CuPt-ordered Ga2PAs in No. 160 / PBE / volume per atom: 22.3 Å³/atom
Sr2HfPbO6 in Fm-3m / r2SCAN / volume per atom: 14.5 Å³/atom
RbBSe3 in No. 14 / r2SCAN / volume per atom: 27.7 Å³/atom [experiment: volume = 26.77 Å³/atom (diffraction)]
InCu7O4 in C2/m / MACE-MPA-0 (machine-learned potential) / volume per atom: 14.4 Å³/atom
ZrHfO4 in No. 5 / SevenNet-0 (machine-learned potential) / volume per atom: 30.3 Å³/atom
matlockite (PbFCl) in No. 129, -1% equibiaxial strain in (100) / PBEsol / volume per atom: 19.7 Å³/atom [experiment: unstrained PbFCl (P4/nmm): volume = 20.31 Å³/atom (diffraction)]
spinel zinc indate in No. 227, uniaxial [111] strain of -1% / CHGNet 0.3.0 (machine-learned potential) / volume per atom: 13.1 Å³/atom
KLaZr2Se6 in No. 123 / PBEsol / volume per atom: 27.6 Å³/atom
theta-alumina in No. 12, +1% equibiaxial strain in (001) / PBE / volume per atom: 9.8 Å³/atom [experiment: unstrained Al2O3 (C2/m): volume = 9.37 Å³/atom (diffraction)]
Ti3WIrCu5 in No. 38, pressure: 4 GPa / PET-MAD-S 1.6 (machine-learned potential) / volume per atom: 13.4 Å³/atom
Zr2Fe2AsI in No. 160, pressure: 10 GPa / PBE / volume per atom: 16.8 Å³/atom
NiAuIn2 in No. 10, +1.5% equibiaxial strain in (100) / PBEsol / volume per atom: 19.6 Å³/atom